Computed values

Sc2Ca2O5 in P4/mmm by SCAN+rVV10 → mean atomic volume 13 A^3/atom
CuNb3 in Cmmm by r2SCAN meta-GGA → mean atomic volume 16 A^3/atom
LiCo2Ge in I4/mmm by PET-OMat-S (machine-learned potential) → mean atomic volume 11 A^3/atom [experimental value: LiCo2Ge (Fm-3m): volume 11.41 Å³/atom (diffraction)]
monoclinic ZrO2 by DFT (PBEsol) (remark: doubtful: two programs disagree under PBEsol) → mean atomic volume 12 A^3/atom [experimental value: volume 11.72 Å³/atom (diffraction)]
Ga2BiPO8 in Cmmm by r2SCAN meta-GGA → mean atomic volume 10 A^3/atom
ZnHg2Be2S5 in I-4m2, -3.6% [110] uniaxial strain by DFT (PBEsol) → mean atomic volume 19 A^3/atom
Al3Cu2La in P6/mmm by HSE06 hybrid DFT → mean atomic volume 18 A^3/atom
CsHF2 in R-3m by vdW-DF → mean atomic volume 24 A^3/atom
Ga4BP5 in I-4m2 by GFN1-xTB (tight binding) → mean atomic volume 20 A^3/atom
Au2ZrMgSi2 in P-6m2 by r2SCAN meta-GGA → mean atomic volume 18 A^3/atom
MoWN2 in P-6m2 by DFT (PBEsol) → mean atomic volume 11 A^3/atom
WPtRh in P4/nmm by r2SCAN meta-GGA → mean atomic volume 15 A^3/atom